Simulation summary

LDA gives Al₂SbBi [I-42d, no. 122] a lowest optical phonon at the zone centre (negative if imaginary) of 51.73 cm⁻¹.

HSE06 gives GaCu₂Ag [P4/mmm, no. 123] (remark: doubtful: it relaxed to a cell whose proportions differ from the given one's by over 8%) a density of states within about 0.2 eV of the Fermi level of 0.230 states/eV per atom and a mean Fermi velocity of 12.78 10⁵ m/s.

LAK gives CdGeTeO₆ [P312, no. 149] a formation energy of -1.57 eV per atom.

r2SCAN+D3(BJ) predicts that Zr₂TaS₆ [P-3m1, no. 164] (keeping the TaZr₂Se₆ lattice) has a density of states within about 0.2 eV of the Fermi level of 0.327 states/eV per atom.

r2SCAN predicts that Bi₃AlIn₄Sb₂ [C2, no. 5] has a volume of 35.8 Å³ per atom.

r2SCAN+D3(BJ) predicts that indium monosulfide (InS) [Pnnm, no. 58] has a static dielectric constant of 15.0.

PET-OMat-S (machine-learned potential) predicts that Ti6WO12 [R-3] has a volume of 10.7 Å³ per atom.

HSE06 predicts that Sc₂MnS₂Se₂ [P1, no. 1] has a lowest optical phonon at the zone centre (negative if imaginary) of 70.77 cm⁻¹.

PBEsol gives Ca₃SSe₂ [P-3m1, no. 164] (pressurized to 2 GPa) a lowest optical phonon at the zone centre (negative if imaginary) of 105.3 cm⁻¹, a mean lattice thermal conductivity at 300 K of 10.22 W/(m K), a lattice thermal conductivity across the c axis at 300 K of 10.54 W/(m K), a lattice thermal conductivity along the c axis at 300 K of 9.586 W/(m K) and a mean lattice thermal conductivity at 300 K with a single isotope of each element of 10.80 W/(m K).

PBEsol predicts that Ir₂Si [P-62m, no. 189] has a density of 16.58 g/cm³, a mean distance to the nearest neighbour of 2.358 Å, a lattice constant a of 6.164 Å, a lattice constant c of 3.767 Å and a mean distance from the Ir site to its first shell of neighbours of 2.651 Å. In experiments on Ir2Si (Pnma), the density is 17.066 g/cm³ (X-ray).

rVV10 predicts that Zr₃HfSSe₇ [P3m1, no. 156] (remark: without LO-TO splitting) has a highest zone-center phonon of 298 cm⁻¹.

PBEsol+SOC predicts that Mn₅Si [Cmmm, no. 65] has a density of states within about 0.2 eV of the Fermi level of 1.209 states/eV per atom, a largest spin moment on one atom of 2.187 μB and a largest orbital moment on one atom, in size of 0.008 μB.

LDA gives Ru₃Ta [P6₃/mmc, no. 194] a calculated band gap of 0.00 eV.

PET-OMAD-S (machine-learned potential) predicts that Y3Au2 [Cmmm] (remark: without LO-TO splitting) has a highest zone-center phonon of 163 cm⁻¹.

AM05 predicts that AgFeS2 [I-4] has a largest spin moment on one atom of 3.139 μB.

PBEsol+U gives HgMg₄Se₂Te₃ [Imm2, no. 44] an electron effective mass of 0.13 electron masses.

HSE06 predicts that B2 potassium hydride (remark: without LO-TO splitting) has a highest zone-center phonon of 394 cm⁻¹.

PBEsol gives SrCu3Ga [I4mm] a volume of 17.7 Å³ per atom.

HISS gives Hg₃ZnS₂Te₂ [R3m, no. 160] a volume of 28.3 Å³ per atom.

PBEsol gives LiRu₃Si₂ [P4/mmm, no. 123] an elastic constant C33 of 222.3 GPa, an elastic constant C44 of 89.55 GPa, a Drude plasma energy (mean over directions) of 6.745 eV, a Drude plasma energy (in the basal plane) of 7.537 eV, a Drude plasma energy (along c) of 4.783 eV and a resistivity times mean free path, ρλ (mean over directions) of 6.876 10⁻¹⁶ Ω m².

MACE-MPA-0 (machine-learned potential) gives ZrTa₂Si₃C₆ [P3m1, no. 156] a formation energy of -0.02 eV per atom.

SevenNet-0 (machine-learned potential) predicts that NiSr₂Ge [R3m, no. 160] (remark: without LO-TO splitting) has a highest zone-center phonon of 170 cm⁻¹.

r2SCAN+rVV10 gives NbMnTe4 [P2/m] a density of states within about 0.2 eV of the Fermi level of 0.381 states/eV per atom, a spin polarisation near the Fermi level of 57.79 % and a largest spin moment on one atom of 3.910 μB.

PBEsol+DMFT predicts that CdRhHf₄ [P4/mmm, no. 123] (keeping the Hf₄RhIn lattice) has a largest lasting moment of a d shell in the paramagnet of 0.054 μB, a largest instantaneous moment of a d shell of 1.224 μB and a mass enhancement of the quasiparticles of 1.023.

r2SCAN predicts that NbTi₂CN₂ [Imm2, no. 44] has a volume of 10.1 Å³ per atom.

r2SCAN gives wurtzite indium phosphide (under biaxial strain of -1.5% in the (10-10) plane) a volume of 25.3 Å³ per atom. Experimentally, unstrained InP (F-43m) has a volume of 25.41 Å³/atom (diffraction).

r2SCAN predicts that LiZnBO3 [P-1] has a lowest optical phonon at the zone centre (negative if imaginary) of 76.74 cm⁻¹, a mean electronic relative permittivity of 2.924 and a long-wavelength refractive index (mean over directions) of 1.710.

PBEsol predicts that ZnCdMg₂Se₃S [Amm2, no. 38] has a mean electronic relative permittivity of 5.736 and a long-wavelength refractive index (mean over directions) of 2.395.

optB88-vdW predicts that Cs2Cd2SSe2 [C2/m] (+2% biaxial strain in the (100) plane) has a volume of 34.4 Å³ per atom.

WC predicts that DyCa₂S₃ [P-3m1, no. 164] has a magnetic moment of 0.74 μB per atom.

LAK predicts that B2 PdAl [Pm-3m] has a density of states within about 0.4 eV of the Fermi level of 0.304 states/eV per atom.

r2SCAN gives CaBaSe₆ [Amm2, no. 38] a density of 4.304 g/cm³, a mean distance to the nearest neighbour of 2.562 Å, a lattice constant a of 5.744 Å, a lattice constant b of 8.245 Å, a lattice constant c of 10.61 Å and a mean distance from Ba to its 10 nearest neighbours of 3.352 Å.